Computed values

formula, space group, case, functional, remark, result, lab value
GaTiTaO6, P42nm, at 5 GPa, GGA-PBE, -, (V − V0)/V0 -2.308 %, -
S4 Se2 W3, -, 2D form, HSE, -, calculated Eg (direct) 2.253 eV, -
Mg2 O5 Zn3, I4̄m2, -, MACE-MPA-0+D3(BJ) (machine-learned potential), -, Hill-averaged shear modulus GH 41.85 GPa; aggregate Young's modulus Y (VRH) 113.4 GPa; second-order elastic constant C11 217.8 GPa; second-order elastic constant C12 73.80 GPa; second-order elastic constant C13 117.1 GPa; second-order elastic constant C33 135.7 GPa, -
AlIn3O6, R3, -2% biaxial strain in the (10-10) plane, GGA-PBE, doubtful, hole effective mass (harmonic mean over directions) 2.125 m0, -
Al1 Ga1 O3, R3m, -, B3LYP, -, calculated Eg (direct) 4.778 eV, "Al1 Ga1 O3 (alloy, R-3c): band gap = 6.45 eV (film, XPS energy-loss onset)"
Co2 Mn1 Ni1, Pmm2, -, GGA-PBEsol, doubtful: it includes the strain energy of another functional's geometry, ΔHf 0.08 eV atom⁻¹, -
Fe2 Ni1, P3̄m1, "(0001) plane strained biaxially by +2%, remaining dimensions unchanged", GGA-PBE, -, average DOS within approximately ±0.2 eV of the Fermi level 1.050 states/eV per atom; average Fermi velocity 2.810 10⁵ m/s; spin polarisation near the Fermi level -69.40 %; largest atomic spin magnetic moment 2.625 μB; total energy per atom referenced to zero strain 9.747 meV/atom; average in-plane stress (σxx + σyy)/2 (tensile > 0) 6.743 GPa, -
Cd4 Hg1 S5, Cm, -, vdW-DF-C09, -, electron band mass 0.09 m0, -